First-principles data

At the r2SCAN level, CdSiAs2 in Pna21 shows a hydrogenic donor binding energy of 6.5 meV, an effective Bohr radius of a hydrogenic donor of 82.8 Å and a total (electronic + ionic) dielectric constant ε_0 for screening of a point charge of 13.4.
At the r2SCAN+rVV10 level, BiCdClO2 in I4mm, #107 shows a formation enthalpy of -1.4 eV/atom.
At the r2SCAN+rVV10 level, a KO5Sc3(1 0 0) slab in C2/m, #12 shows an IP of 5.1 eV.
At the r2SCAN+D4 level, a Sb8Te(01-12) slab in P-3m1, #164 shows a γ_surf of 0.4 J/m².
According to r2SCAN+U+rVV10, BiNi2O14Re2Sb in P3, #143 has a net spin moment of 0.0 μB/atom.
According to PBEsol, N4Zr3 in R3m, #160 has a G of 67 GPa and an E of 182 GPa. Experiment gives N4Zr3 (Pnma) a Young's modulus of 171.5 GPa (film, mean of five paired hardness and modulus readings).
At the r2SCAN level, an In4Lu15N20Nb(01-15) slab in R3m, #160 shows a γ_surf of 1.2 J/m².
At the r2SCAN level, Ga4NbZr in Pmmm, #47 shows a G of 69 GPa and an E of 173 GPa.